{"compound": "ZrSiO4", "space_group": "I41/amd", "system": "Ru substituting for Si, 1 in 8", "method": "DFT-PBEsol", "total spin moment m_s of the cell [Bohr magnetons]": 2, "largest local spin magnetic moment μ_spin [Bohr magnetons]": 0.982}
{"compound": "InGa3N4", "space_group": "Pmm2", "method": "r²SCAN+D4", "theoretical widest gap in the density of states around E_F [eV]": 1.306, "theoretical E_gap (HOMO-LUMO) [eV]": 1.306, "observed": "InGa3N4 (alloy, P63mc): band gap = 2.55 eV (film, 105 nm, 295 K, optical transmission)"}
{"compound": "TaO₂F", "space_group": "Imma", "system": "neutral oxygen vacancy (V_O) (site 1 of 2), calculated in a cell of 32 atoms", "method": "DFT-HSE06", "remark": "doubtful", "total spin moment m_s of the cell [Bohr magnetons]": 1.997}
{"compound": "Co2PdNi6", "space_group": "C2/m", "system": "(001) surface, 7.1 Å film", "method": "SevenNet-l3i5 (machine-learned potential)", "surface energy σ [J/m²]": 2.88}